We ran B1WC on AgV2O6 (space group P-1) and found that its calculated Eg is 1.6 eV.
When Föppl-structure lithium peroxide (initial space group P63/mmc) is calculated with r2SCAN, the calculated Eg is 2.8 eV. When it is measured, the optical gap is 3.0 eV (powder, 295 K, UV/Vis diffuse reflectance).